- trigonal intermetallic Mn₃NbZn₈ (P3m1), under 15 GPa: LDA density of states within about 0.4 eV of the Fermi energy 0.597 states/eV per atom, degree of spin polarisation around E_F -37.41 %
- Ca2N2S (C2/c): PET-OMat-S (machine-learned potential) volume per atom 17.7 A^3/atom
- cubic intermetallic MnFe (Pm-3m): GW (G₀W₀@PBE) calculated bandgap 0.00 eV
- tetragonal Pb₄S₂SnTe₃ (I4mm), biaxially strained by -0.8% in the (001) plane: HSE06 strain perpendicular to the (001) plane 0.271 %
- orthorhombic intermetallic Nb₄Al (Fmmm), +1.5% uniaxial deformation along [001]: LDA (VWN) density of states within about 0.2 eV of the Fermi energy 1.006 states/eV per atom
- monoclinic Ge₃SiTa₄Zr₄ (Pm): BLYP (remark: doubtful: it includes the strain energy of another functional's geometry) E_form -0.50 eV/atom
- monoclinic intermetallic Cu₄AuSn (C2): HSE06 E_form -0.05 eV/atom
- MnRu3Co (I4mm): PBEsol (remark: not the ground state) magnetic moment per atom 0.13 μB per atom
- cubic intermetallic CrMn₂Co (Fm-3m), biaxially strained by +2.4% in the (110) plane: MEAM (force field) E_strain 10.98 meV atom⁻¹, mean biaxial stress (tension positive) 5.889 GPa
- triclinic C₄H₁₅B₁₁Br₆Sn (P-1): rVV10 conduction-band effective mass 0.92 m_e
- tetragonal ClFNa (I4/mmm), biaxially strained by -0.8% in the (110) plane: SCAN0 calculated direct band gap 4.845 eV
- NbW (P4/mmm): PET-OMAD-S (machine-learned potential) volume per atom 16.5 A^3/atom
- orthorhombic CdKS₄SiTl (I222): HSE06+BSE binding energy of the lowest zero-momentum exciton 0.458 eV, photon energy of the first optically allowed exciton resonance 3.376 eV, index of refraction n at a wavelength of 589 nm accounting for electron-hole attraction 2.640
- tetragonal intermetallic NbRh₂Fe (P4/mmm): r2SCAN frequency of the lowest Γ-point optical mode (negative values denote imaginary frequencies) 118.8 1/cm
- RbIrS2 (P-3m1): HSE06 C33 121.0 GPa, C44 31.65 GPa, Poisson's ratio (Hill) 0.265, polycrystalline longitudinal sound velocity 4.518 km s⁻¹, v_t (polycrystal) 2.556 km s⁻¹, Debye temperature derived from elastic moduli 305.4 K
- Hf2RuPdP2 (P-4m2): TPSS volume per atom 17.7 A^3/atom
- tetragonal copper gallium vanadium sulfide Cu₂GaVS₄ (I-4): revTPSS magnetic moment per atom 0.25 μB per atom
- Ti2WAl2 (C2/m), at 10 GPa: HSE06 density of states within about 0.2 eV of the Fermi energy 0.456 states/eV per atom
- alpha-PbO2-type GeO₂ (Pbcn): r2SCAN volume per atom 9.1 A^3/atom [experiment: GeO2 (P42/mnm): volume 9.22 Å³/atom (diffraction)]
- monoclinic ordered Sn₃.₅Ge₂.₅Pb (Cm): r2SCAN volumetric mass density 6.069 g cm⁻³, average distance from each atom to its closest neighbor 2.658 Å, unit-cell edge length a 14.83 Å, lattice parameter b 4.446 Å, lattice parameter c 13.43 Å, angle between the a and c axes of the conventional cell 96.18 °
- AgZnIn2 (R-3m): r2SCAN unit-cell edge length a 3.287 Å, lattice parameter c 26.46 Å, volumetric mass density 8.106 g cm⁻³, average distance from each atom to its closest neighbor 2.900 Å, shortest center-to-vertex distance in the Ag coordination polyhedron 2.928 Å, maximum first-shell bond length around silver 3.287 Å
- tetragonal intermetallic Mg₅PrLu₂ (I4/mmm): PBEsol largest single-site spin moment (m_max) 2.088 Bohr magnetons
- rhombohedral iron nickel silicide Fe₃NiSi₄ (R3), under 2.5 GPa: LAK magnetic moment per atom 0.28 μB per atom
- tetragonal ordered Zn₀.₅Hg₀.₅Se (P-4m2): HSE06 calculated bandgap 0.89 eV